When V5Ni (Cmmm) (on the lattice of V5Pt) is calculated with DFT (LDA), the electronic DOS in a window of about ±0.2 eV centered on the Fermi energy is 1.257 states/eV per atom.
When VBiTe (Pmn21) is calculated with r2SCAN+rVV10 (remark: not the ground state), the atomic volume is 25.9 Å3/atom.
We ran WC on Au3 Ni1 (P4/mmm, No. 123) and found that its atomic volume is 15.4 Å3/atom.
When delafossite PdCoO2 (R-3m, No. 166) (under uniaxial strain of +0.5% in the [0001] direction) is calculated with DFT-r2SCAN, the atomic volume is 10.3 Å3/atom.
We ran DFT-PBEsol on eta-Ti3N2 (remark: without LO-TO splitting) and found that its highest Γ-point phonon frequency is 567 cm-1.
We ran DFT-r2SCAN on Al1 Ga3 In1 Sb5 (R3m, No. 160) ((0001)-plane biaxial strain: -1%) (remark: without LO-TO splitting) and found that its highest Γ-point phonon frequency is 325 cm-1.
We ran PBE0-1/3 on Al1 Ca2 O6 V1 (Fm-3m, No. 225) and found that its calculated band-gap energy is 4.05 eV.
We ran DFT (LDA) on Cd5SSe2Te2 (R3m) (remark: doubtful: it includes the strain energy of another functional's geometry) and found that its ΔE_f is -0.38 eV/atom.
We ran DFT-PBEsol on Ca2CdTe2S (Immm) (remark: without LO-TO splitting) and found that its highest Γ-point phonon frequency is 237 cm-1.
We ran DFT (LDA) on ordered In0.5Ga0.5Te (P4/mmm, No. 123) and found that its electronic DOS in a window of about ±0.2 eV centered on the Fermi energy is 0.466 states/eV per atom and its average band velocity magnitude at E_F is 8.058 10⁵ m/s.
When As2 H2 K3 Rb1 Zn2 (Pm, No. 6) (under uniaxial strain of -3.6% in the [001] direction) is calculated with DFT-r2SCAN, the calculated band-gap energy is 2.01 eV.
We ran r2SCAN+D3(BJ) on SiSe2 (Ibam) (at 4 GPa) and found that its atomic volume is 23.5 Å3/atom. In the lab, SiSe2 (Ibam) at ambient pressure shows a volume of 28.25 Å³/atom (diffraction).